Computed values

crystal	space group	theory	cell volume per atom [Å^3/atom]	lab value
orthorhombic CaAlB₄ (calcium aluminum boride)	Cmmm	r2SCAN	10.2	-
orthorhombic Rh-Bi compound RhBi₃	Pnma	r2SCAN+rVV10	26.9	-
hexagonal Fe₆Ge₂Si	P6̄2m	r2SCAN	12.2	-
Er2V2O7	Fd-3m	r2SCAN	11.1	-
U3Co2Ni4	Cmcm	r2SCAN	14.2	-
Pd8Au2Tl	C2/m	r2SCAN	15.9	-
triclinic PbNi₈Co₃P₈O₃₂	P1	r2SCAN+U	11.4	-
trigonal PtAl₃₅N₃₆ (platinum aluminum nitride)	P3m1	r2SCAN	10.5	-
Lu6TaBi2	P-62m	r2SCAN	27.4	-
hexagonal Ti-Ag-Sn compound Ti₅AgSn₃	P6₃/mcm	r2SCAN	18.5	-
monoclinic Zr-Ti-Mn compound ZrTiMn₄	C2/m	r2SCAN	15.4	-
tetragonal La₂InTe (lanthanum indium telluride)	P4/mmm	r2SCAN	31.3	-
Mg7NbBe8Si16P32	I-4	r2SCAN	18.8	-
monoclinic KCu₃Te₂ (potassium copper telluride)	C2/m	r2SCAN+rVV10	22.8	volume = 23.66 Å³/atom (diffraction)
rhombohedral Au₃Tl₃P₂ (gold thallium phosphide)	R3̄m	r2SCAN+rVV10	24.6	-
monoclinic YCI	C2/m	rev-vdW-DF2	24.4	volume = 24.03 Å³/atom (diffraction)
tetragonal CuCeAsN	P4/nmm	r2SCAN	16.8	-
NbMnIr	Imma	r2SCAN	15.1	-
ZrCuGa	P63/mmc	r2SCAN	16.5	-
orthorhombic Nd₂ThSi₄ (neodymium thorium silicide)	Immm	r2SCAN	22.4	-
monoclinic Mo₃Eu₂O₁₂	-	r2SCAN	13.9	volume = 13.86 Å³/atom (300 K, diffraction)
orthorhombic Tm-Pt compound Tm₂Pt	Pnma	r2SCAN	23.6	-
ZnIn2SnP4	I-42m	r2SCAN	24.2	-
hexagonal MnTi₁₆C₈As₇	P6̄m2	r2SCAN	13.3	-
orthorhombic Ti₂GaSi₃ (titanium gallium silicide)	Amm2	r2SCAN	14.6	-
cubic Pd-In compound Pd₃In	Pm3̄m	r2SCAN	16.0	-
monoclinic FeCaSi₂O₆	C2/c	r2SCAN+U	11.3	volume = 11.25 Å³/atom (diffraction)
tetragonal InVO₄ (indium vanadium oxide)	I4₁/amd	r2SCAN	12.2	InVO4 (Cmcm): volume = 13.53 Å³/atom (diffraction)
orthorhombic YAsTe	Pnma	r2SCAN	25.5	-
orthorhombic TiNb₃C₄ (titanium niobium carbide)	Cmmm	r2SCAN	11.0	-
tetragonal Nb₄WSi₃ (niobium tungsten silicide)	I4/mcm	r2SCAN	15.7	-
B2 AlPd	Pm3̄m	PBEsol	14.1	-